At the evGW@r2SCAN level, wurtzite cadmium(II) selenide (P6_3mc, #186) shows a theoretical VBM–CBM gap of 1.66 eV. Measurements on it find a band gap of 1.74 eV (α, 298 K).
According to HSE12, B2 CoGa (Pm-3m) has a mean atomic volume of 11.3 Å³/atom. When it is measured, the volume is 11.98 Å³/atom (diffraction).
According to HSE06, Mn2CoGa (P4mm, #99) (lattice parameters set to Mn2CoAl values) (remark: doubtful: it relaxed to a cell whose proportions differ from the given one's by over 8%) has a lowest ω_opt(Γ) (< 0 if imaginary) of 133.2 cm-1.
According to LDA, Pb3SrO4 (Pm-3m, #221) has a formation enthalpy of -1.84 eV atom⁻¹.
At the PET-OMAD-S (machine-learned potential) level, NbV2Mo3 (C2/m) shows a bulk modulus B_0 of 210 GPa.
According to HSE06, SrHgO2 (P6_3/mmc, #194) (lattice parameters set to CaHgO2 values) has a theoretical minimum direct band gap of 3.907 eV.
According to vdW-DF3-opt2, Cs3ClBr2 (P-3m1, #164) has a formation enthalpy of -2.08 eV atom⁻¹.
At the r2SCAN level, IrCoAl2 (Fm-3m) shows an electron-phonon coupling constant λ of 0.111 and an electron mean free path at 300 K of 74.84 nm.